First-principles data

At the DFT (PBE) level, Pt4VSi3 (Pm) shows a net magnetic moment μ of 0.23 μ_B/atom. At the PW91 level, Fe3CoPt3Ni5 (Pmm2) (+2% biaxial strain parallel to (001)) shows a net magnetic moment μ of 1.22 μ_B/atom. According to r2SCAN meta-GGA, Li2MnN2 (P-3m1) (+1.5% uniaxial strain along [1-100]) has a net magnetic moment μ of 0.60 μ_B/atom. According to DFT (PBE), TiScO3 (R3c) has a net magnetic moment μ of 0.17 μ_B/atom. According to DFT-LDA, RuCo (Cmmm) has a net magnetic moment μ of 0.88 μ_B/atom. According to r2SCAN meta-GGA, CoAuAg6In4 (Cm) has a net magnetic moment μ of 0.13 μ_B/atom. At the DFT-LDA level, SrMnPbBi (I4/mmm) (remark: not the ground state) shows a net magnetic moment μ of 0.88 μ_B/atom. In the lab, Ni (Fm-3m) shows a saturation moment per atom of 0.61 μB (fcc, 0 K). According to DFT-LDA, Ni has a net magnetic moment μ of 0.63 μ_B/atom. Experiment gives Co0.5Ni0.5 (alloy, Fm-3m) a saturation moment per atom of 1.14 μB. At the r2SCAN meta-GGA level, CoNi (P2/m) shows a net magnetic moment μ of 1.25 μ_B/atom. At the DFT (PBEsol) level, BaEuTi2O6 (P4/mmm) shows a net magnetic moment μ of 0.68 μ_B/atom. According to DFT-LDA, VPtTe4 (P2/m) (ε_biax = +2% in the (001) plane, all other strains zero) has a net magnetic moment μ of 0.26 μ_B/atom. At the DFT (PBE) level, Li6FePb2 (P-62m) shows a net magnetic moment μ of 0.27 μ_B/atom. According to DFT-LDA, Mo2V2S7Se (Pm) (uniaxial strain ε = -2% along [001]) has a net magnetic moment μ of 0.00 μ_B/atom. In the lab, MnPtSn (F-43m) at ambient pressure shows a saturation moment per atom of 1.17 μB (ground state). At the PW91 level, C1b MnPtSn (under 3 GPa pressure) shows a net magnetic moment μ of 1.15 μ_B/atom. As measured, unstrained Fe3NiN (Pm-3m) has a saturation moment per atom of 1.43 μB (powder). At the BLYP level, Fe3NiN (Pm-3m) (uniaxial ε_[110] = +1.5%, ε⊥ = 0) shows a net magnetic moment μ of 1.58 μ_B/atom. At the DFT (PBE) level, Fe3Co2Ni (P-3m1) shows a net magnetic moment μ of 2.11 μ_B/atom. Experimentally, MnFeAl2 (alloy, Pm-3m) has a saturation moment per atom of 0.44 μB (2 K, SQUID). At the optB86b-vdW level, MnFeAl2 (P4/mmm) shows a net magnetic moment μ of 0.61 μ_B/atom. According to DFT (PBEsol), MoFeB2 (Pmc2_1) (-1% biaxial strain parallel to (100)) has a net magnetic moment μ of 0.37 μ_B/atom. According to WC, a 2D form of CrBr3 (+1% in-plane biaxial strain) has a net magnetic moment μ of 0.75 μ_B/atom. As measured, unstrained MnB2 (AlB2 type, P6/mmm) has a saturation moment per atom of 0.0833 μB (bulk magnetic measurements). At the DFT (PBE) level, MnB2 (P6/mmm) (-1.2% biaxial strain parallel to (11-20)) (remark: not the ground state) shows a net magnetic moment μ of 0.58 μ_B/atom. At the PBE+D3(BJ) level, Mo3VS4Se4 (P3m1) shows a net magnetic moment μ of 0.07 μ_B/atom. At the PBE+U level, Heusler TmAu2In (Fm-3m) shows a net magnetic moment μ of 0.26 μ_B/atom. At the DFT (PBE) level, HfCr2N3 (I4/mmm) shows a net magnetic moment μ of 0.90 μ_B/atom. At the HSE06 hybrid DFT level, Mn2AsBr (P3m1) (under 1 GPa pressure) shows a net magnetic moment μ of 0.00 μ_B/atom.